LDA run on VSb2 (I4/mcm), biaxial ε∥ = -2%, (110) plane finished: density of states within about 0.2 eV of the Fermi level = 0.786 states/eV per atom, energy relative to the unstrained cell = 12.46 meV/atom, mean in-plane stress, positive in tension = -5.491 GPa
HSE03 run on ordered Ge0.5Si3.5C (R3m), biaxial ε∥ = -1%, (0001) plane finished: density of states within about 0.2 eV of the Fermi level = 0.068 states/eV per atom, energy relative to the unstrained cell = 2.305 meV/atom, mean in-plane stress, positive in tension = -2.285 GPa
r2SCAN+D3(BJ) run on CaMnAs (P4/nmm) (remark: doubtful; without LO-TO splitting) finished: top optical phonon = 231 cm⁻¹
r2SCAN run on ordered Mg0.5Cd0.5O (R3m) finished: calculated smallest direct gap = 1.184 eV
optB88-vdW run on HfNbSnC (P-3m1) finished: density of states within about 0.2 eV of the Fermi level = 0.383 states/eV per atom
r2SCAN+D3(BJ)-ATM run on BeInAlTeSe3 (P1) finished: lowest optical phonon at the zone centre (negative if imaginary) = 69.72 cm⁻¹, mean electronic relative permittivity = 6.579, long-wavelength refractive index (mean over directions) = 2.565
DD-r2SCANH+SOC run on CaHfV2O8 (I-4m2) finished: calculated smallest direct gap = 4.976 eV
MACE-MPA-0 (machine-learned potential) run on CaTl2SnSe4 (I-42m) finished: volume = 31 Å³ per atom
HSE06 run on VFeSb (P63/mmc), +3% uniaxial strain along [1-100], other dimensions held (remark: doubtful) finished: net moment = 1.2 μB per atom
HSE06 run on Si5CGe4 (I-4m2), [110], [001] shear strain component = +1.2% finished: energy relative to the unstrained cell = 0.706 meV/atom, shear stress = 1.003 GPa
r2SCAN run on SrLi2SiSSe3 (Cm) finished: mean distance from the Li site to its 5 nearest neighbours = 2.800 Å
PBEsol run on CsCl-type LiHg finished: volume = 17 Å³ per atom [measured: volume = 17.76 Å³/atom (diffraction)]
PBEsol run on MgAgAs (P4/nmm) finished: density of states within about 0.2 eV of the Fermi level = 0.086 states/eV per atom, shear modulus (Hill average) = 27.34 GPa, Young's modulus (Hill average) = 73.34 GPa, elastic constant C11 = 117.6 GPa, elastic constant C12 = 41.32 GPa, elastic constant C13 = 65.17 GPa
PBEsol run on CoMnO3 (R-3) finished: calculated band gap = 0.0 eV
rVV10 run on MgCuZn2O4 (Pmm2) (remark: doubtful: the gap is so narrow that the bands may be inverted) finished: hole mass (harmonic mean over directions) = 2.697 m_e
PBEsol run on AuAsS2 (P-1) finished: static permittivity = 22
LDA run on RbScTe2 (P6_3/mmc), biaxial ε∥ = +0.8%, (0001) plane finished: volume = 32 Å³ per atom
r2SCAN run on CdSc2Ag (P4/mmm), with the lattice vectors of CdY2Ag finished: density of states within about 0.2 eV of the Fermi level = 0.857 states/eV per atom, mean Fermi velocity = 3.617 10⁵ m/s
PBEsol run on In3AlAs4 (P3m1) finished: lattice constant a = 4.219 Å, lattice constant c = 13.89 Å, density = 5.204 g/cm³, mean distance to the nearest neighbour = 2.564 Å
r2SCAN+SOC run on W6AlGa2C3 (Cm) finished: energy of formation = 0.1 eV per atom
PBEsol run on HfZrSn (P4/nmm) (remark: without LO-TO splitting) finished: top optical phonon = 200 cm⁻¹
LDA run on BeZn5S3Te3 (P3m1) (remark: doubtful: it includes the strain energy of another functional's geometry) finished: energy of formation = -0.6 eV per atom
r2SCAN run on MgCd3STe3 (Pm) (remark: without LO-TO splitting) finished: top optical phonon = 307 cm⁻¹
optB86b-vdW run on AgCuAlTe3 (P1) finished: density of states within about 0.4 eV of the Fermi level = 0.483 states/eV per atom
r2SCAN+SOC run on Ag2HgSiS2Te2 (Fmm2) finished: calculated smallest direct gap = 0.326 eV
PBEsol run on W3NbGeSi7 (P4mm) finished: energy of formation = -0.4 eV per atom
PET-MAD-S 1.6 (machine-learned potential) run on Tl2SnZn2Te4 (C2/m), with the lattice vectors of Cs2SnZn2Te4 (remark: without LO-TO splitting) finished: top optical phonon = 171 cm⁻¹
MS0 run on LaYO4 (P1) finished: mean electron mass = 0.68 electron masses
PBEsol run on NbIr2Cu (P4/mmm) finished: elastic Debye temperature = 386.4 K
rVV10 run on Na2H6PtO6 (P-3) finished: calculated band gap = 2.4 eV
r2SCAN+D3(BJ) run on LiH3S2 (C2/m) finished: volume = 16 Å³ per atom
WC run on Cu2CdVS2Se2 (Fmm2), with the lattice vectors of Cu2CdSnS2Se2 finished: net moment = 0.1 μB per atom